First-principles data

## barite-type europous sulfate
r2SCAN meta-GGA results
average volume per atom: 12.8 Å^3/atom

## BaB2Se4 (Cc)
r2SCAN+rVV10 results
average volume per atom: 24.1 Å^3/atom

## Bi2FeTiO6 (P1)
r2SCAN+U results
average volume per atom: 12.9 Å^3/atom

## lead zirconium oxide (PbZrO3) (R-3c)
r2SCAN meta-GGA results
average volume per atom: 14.2 Å^3/atom
expt.: PbZrO3 (Pbam): volume = 14.25 Å³/atom (300 K, diffraction)

## SrDy2O4 (Pnma)
r2SCAN meta-GGA results
average volume per atom: 14.6 Å^3/atom

## rock-salt CdTe (Fm-3m)
r2SCAN+rVV10 results
average volume per atom: 27.6 Å^3/atom
expt.: CdTe (F-43m): volume = 34.01 Å³/atom (diffraction)

## Sr2MnZrS5 (Cmc21)
r2SCAN meta-GGA results
average volume per atom: 23.3 Å^3/atom

## Ag2Ga2TeS3 (C2)
r2SCAN meta-GGA results
average volume per atom: 23.5 Å^3/atom